Calculated properties

Y2CoPtB in P4/mmm, +1.5% biaxial strain in the (110) plane
functional: DFT-HSE06
calculated bandgap energy: 0.00 eV

stannite-type copper cadmium tin sulphide, pressure: 1.5 GPa
functional: revPBE0
calculated bandgap energy: 1.95 eV
measured: Cu2CdSnS4 (I-42m) at ambient pressure: band gap = 1.45 eV

Y2Zr3Zn2 in R3m, on the lattice of La2Zr3Zn2
functional: HISS
calculated bandgap energy: 0.00 eV

Sr3Al2As4 in C2/c
functional: DD-PBE0
calculated bandgap energy: 1.82 eV

tetragonal Ag3AuAl4 in No. 123
functional: MS0
calculated bandgap energy: 0.00 eV

tetragonal InP2O4Br in No. 123
functional: DFT-HSE06
remark: doubtful
calculated bandgap energy: 0.28 eV

monoclinic ordered Hf0.25Zr0.75Se0.25Te1.75 in No. 6
functional: SOGGA
calculated bandgap energy: 0.00 eV

SrHfV2O8 in C2/m, -0.75% uniaxial strain along [001]
functional: vdW-DF2
calculated bandgap energy: 2.78 eV

Ti2TaCu3 in Pmmm
functional: HSE12s
remark: doubtful: it relaxed to a cell whose proportions differ from the given one's by over 8%
calculated bandgap energy: 0.00 eV

tetragonal Nb3CrMo4 in No. 123, cell parameters taken from Nb3TiMo4
functional: DFT-HSE06
calculated bandgap energy: 0.00 eV

monoclinic ordered Pb2CdSe0.5S1.5Te in No. 8
functional: AM05
calculated bandgap energy: 0.40 eV

tetragonal indium monobismuthide in No. 87
functional: DFT (LDA)
calculated bandgap energy: 0.00 eV

orthorhombic TcPd2PtO6 in No. 65
functional: DFT-r2SCAN
calculated bandgap energy: 0.00 eV

trigonal CaTlSbBr6 in No. 149
functional: ωB97X
calculated bandgap energy: 7.31 eV

tetragonal zinc carbodiimide in No. 122
functional: r2SCANh
calculated bandgap energy: 4.65 eV
measured: band gap = 4.32 eV (indirect gap)

monoclinic ordered Ge0.625Si0.375 in No. 8, biaxially strained by -1% in the (010) plane
functional: DFT-HSE06
calculated bandgap energy: 0.95 eV

orthorhombic Ti3Ru2PtFe3Al3 in No. 44
functional: DFT-r2SCAN
calculated bandgap energy: 0.00 eV

cubic lead diselenide in No. 205, biaxially strained by +1.2% in the (111) plane
functional: DFT-HSE06
calculated bandgap energy: 0.99 eV

monoclinic PbCd2SeTe2 in No. 8, -0.75% uniaxial deformation along [010]
functional: DFT-HSE06
calculated bandgap energy: 1.78 eV

La3Zn2Ga in P4/mmm, -1.5% biaxial strain in the (100) plane
functional: AM05
calculated bandgap energy: 0.00 eV

ZnWO4 in P2/c
functional: DFT-HSE06
calculated bandgap energy: 4.53 eV

AuSiAs in R3m, -1.5% uniaxial strain along [11-20]
functional: DFT-r2SCAN
calculated bandgap energy: 0.85 eV

hexagonal YTiNi4Ga2 in No. 187
functional: DFT-HSE06
calculated bandgap energy: 0.00 eV

alpha-silver gallate in No. 166, -3% uniaxial deformation along [1-100]
functional: DFT-HSE06
calculated bandgap energy: 2.00 eV
measured: unstrained AgGaO2 (α, delafossite, R-3m): band gap = 2.38 eV